According to HSE06@PBE, CsTlSnF6 (P3m1) has a computed largest gap near E_F of 6.309 eV and a computed ε(lowest unoccupied) − ε(highest occupied) of 6.309 eV.

According to DFT-LDA, the Br_Te defect (next to 6 Bi) in a sheet of GeBi2Te4 (+3% in-plane biaxial strain, 6.25% Br doping) (remark: doubtful) has an electron work function of 4.54 eV.

At the PET-OMat-S (machine-learned potential) level, the Cd_Al defect in ordered Ga0.5Al0.5P (R3m, rhombohedral) (1-in-7 replacement) shows a substitution energy of 1.06 eV.

According to r²SCAN, the Ti_W defect in ordered W0.25Mo0.75N (P-3m1, trigonal) (1-in-4 replacement) has a DOS near E_F (about ±0.4 eV) of 0.383 states/eV per atom.

According to GGA-PBEsol, a (11-20)-oriented ordered Ge0.25Si0.75 surface (P3m1, trigonal) (5.8 Å thick hydrogen-passivated film) has a computed min. direct gap of 2.333 eV.

According to GGA-PBE, the Mn_Si defect in Si (1-in-54 replacement) has a total magnetization of the cell of 2.996 μB and a largest atomic spin magnetic moment of 2.978 μB.

At the HSE06@PBE level, a (110)-oriented GaP surface (5.8 Å thick film) shows a computed band gap of 0.99 eV. In experiments on bulk GaP (F-43m), the band gap is 2.2 eV (surface-barrier photoresponse).

According to PBE+D3(BJ), a (010)-oriented AlRbO2 surface (Pna21, orthorhombic) (4.0 Å thick film) has a conduction band minimum below the vacuum level of 1.77 eV.

At the r²SCAN level, the Si_In defect in InSb (1-in-16 replacement) shows a lattice constant a of 6.545 angstrom, a mean distance between the dopant and its 4 nearest neighbours of 2.653 angstrom and a ΔV/V (per-atom volumes) of -0.601 %.

According to r²SCAN, the S_P defect (site 1 of 2) in Ga2InAl3P3As3 (Cm, monoclinic) (1-in-9 replacement) has a computed largest gap near E_F of 1.578 eV and a computed ε(lowest unoccupied) − ε(highest occupied) of 0.000 eV.

At the GGA-PBE level, the (001) surface of MgO (Fm-3m) (12.7 Å film) shows a specific surface energy of 0.89 J m-2. As measured, it has a surface energy of 1.2 J/m² ((001) face, extrapolated to 0 K).

According to GGA-PBEsol, a (11-20)-oriented SnIn3Au2 surface (R3m, rhombohedral) (4.6 Å thick film) has a DOS near E_F (about ±0.2 eV) of 0.489 states/eV per atom.

According to HSE06@PBE, C substituting for N (site 1 of 2) in β-Ge3N4 (P63/m) (6.25% C) (remark: doubtful) has a computed largest gap near E_F of 2.043 eV.

According to GLLB-SC, BeTe (F-43m) has a hole effective mass m_h* harmonically averaged over directions of 0.295 mₑ.

According to GGA-PBEsol, a (11-20)-oriented ordered PbS0.5Se0.5 surface (R-3m, rhombohedral) (10.8 Å thick film) has an E_vac − E_VBM of 4.50 eV.

According to GGA-PBE, a (11-20) thin film of TaN (about 7 Å thick, with vanadium in place of the outermost tantalum) has a magnetic moment per atom of 0.32 μB per atom.

At the PET-OMAD-S (machine-learned potential) level, zinc-blende InP (F-43m) shows a formation enthalpy of -0.20 eV atom⁻¹. Experiment gives InP (F-43m) a formation enthalpy of -88.7 kJ/mol (298 K).

According to r²SCAN, a (100)-oriented Ni6Co surface (C2/m, monoclinic) (14.9 Å thick film) (remark: doubtful: it includes the strain energy of another functional's geometry) has a specific surface energy of 2.49 J m-2.

At the r²SCAN level, MoWN (R3m, rhombohedral) (remark: doubtful: it includes the strain energy of another functional's geometry) shows a formation enthalpy of -0.24 eV atom⁻¹.

According to GGA-PBE, the neutral V_Ta defect in Ta2TiGe2Si4 (C2, monoclinic) (27-atom simulation cell) has a DOS near E_F (about ±0.4 eV) of 0.345 states/eV per atom.

At the GGA-PBEsol level, a (110)-oriented Ni2CoFe2 surface (I4/mmm, tetragonal) (7.0 Å thick film) shows a specific surface energy of 2.76 J m-2.

According to GGA-PBE, a (11-20)-oriented Al2CO surface (P-6m2, hexagonal) (3.4 Å thick film) has an E_vac − E_VBM of 5.47 eV.

According to SevenNet-0 (machine-learned potential), Al2ScInO6 (Cm, monoclinic) has an atomic volume of 11.9 Å³/atom.

At the GGA-PBE level, a (11-20)-oriented VWHfC3 surface (P3m1, trigonal) (4.7 Å thick film) shows a specific surface energy of 2.95 J m-2.

According to PBE0@PBE, Li2GeTeO6 (R3, rhombohedral) has a computed largest gap near E_F of 3.875 eV and a computed ε(lowest unoccupied) − ε(highest occupied) of 3.875 eV. When Li2GeTeO6 (R3) is measured, the band gap is 4.65 eV (powder, diffuse reflectance).

At the r²SCAN level, MoHfN2 (P-6m2, hexagonal) shows a lattice constant a of 3.619 angstrom, a lattice parameter c of 4.432 angstrom, a density of 9.994 g cm⁻³, a mean NN distance of 2.089 angstrom and a minimum distance between any two atoms of 2.089 angstrom.

According to MACE-MPA-0 (machine-learned potential), the P_Te defect in BiKTe2 (R-3m, rhombohedral) ((0001)-oriented, in-plane biaxial strain of -0.8%, 1 of 14 sites doped) has a substitution energy of 1.38 eV.

According to PBE+D3(BJ), a freestanding sheet of Sb2Te3 (R-3m, rhombohedral) (1-layer slab) has a cleavage energy E_cl of 0.49 J m-2.

At the GGA-PBEsol level, ordered Cs1.5K0.5Ag2TiTe4 (Amm2, orthorhombic) shows an atomic volume of 33.6 Å³/atom.

At the SevenNet-l3i5 (machine-learned potential) level, ZnTe shows an atomic volume of 29.6 Å³/atom. Experiment gives it a volume of 28.22 Å³/atom (diffraction).

According to revPBE, a (100)-oriented AuZnGe2 surface (Pmn21, orthorhombic) (6.0 Å thick film) has a DOS near E_F (about ±0.2 eV) of 0.346 states/eV per atom.

At the DFT-LDA level, Au3Rb2KSb2 (R-3m, rhombohedral) shows a formation enthalpy of -0.38 eV atom⁻¹.